## tetragonal Ba₂RuTaO₆ (barium ruthenium tantalum oxide) (P4/mmm)
MACE-MPA-0 (machine-learned potential) results
remark: without LO-TO splitting
highest Γ-point phonon frequency: 615 cm-1

## orthorhombic Ni₂InSb (nickel indium antimonide) (Immm), at 6 GPa
PET-OMat-S (machine-learned potential) results
remark: without LO-TO splitting
highest Γ-point phonon frequency: 160 cm-1

## rhombohedral ZnInAlO₄ (zinc indium aluminum oxide) (R3m)
r²SCAN results
remark: without LO-TO splitting
highest Γ-point phonon frequency: 695 cm-1

## B2 MgY (Pm3̄m)
GGA-PBEsol results
remark: without LO-TO splitting
highest Γ-point phonon frequency: 229 cm-1

## TlCuO (Cmcm)
SevenNet-0 (machine-learned potential) results
remark: doubtful: it relaxed to a cell whose proportions differ from the given one's by over 8%; without LO-TO splitting
highest Γ-point phonon frequency: 593 cm-1

## trigonal WSiC₂ (P3m1)
PET-MAD-S 1.6 (machine-learned potential) results
remark: without LO-TO splitting
highest Γ-point phonon frequency: 832 cm-1

## tetragonal Zn₂SSe (P4̄m2), +1.5% equibiaxial strain in (100)
GGA-PBEsol results
remark: without LO-TO splitting
highest Γ-point phonon frequency: 278 cm-1

## tetragonal Al₂PAs (P4̄m2)
PET-OMat-S (machine-learned potential) results
remark: without LO-TO splitting
highest Γ-point phonon frequency: 404 cm-1

## sphalerite ZnSe, -1.5% equibiaxial strain in (001)
GGA-PBE results
remark: without LO-TO splitting
highest Γ-point phonon frequency: 212 cm-1
expt.: unstrained ZnSe (zinc blende, F-43m): highest zone-centre phonon 205 cm⁻¹ (powder, 300 K, Raman scattering)

## trigonal PbSiGe₂ (P3m1)
GGA-PBEsol results
remark: without LO-TO splitting
highest Γ-point phonon frequency: 355 cm-1

## trigonal GeNbCSn (P3m1)
MACE-MPA-0 (machine-learned potential) results
remark: without LO-TO splitting
highest Γ-point phonon frequency: 603 cm-1

## rhombohedral AgAlSSe (R3m), +3% equibiaxial strain in (0001)
r2SCAN+D3(BJ) results
remark: without LO-TO splitting
highest Γ-point phonon frequency: 526 cm-1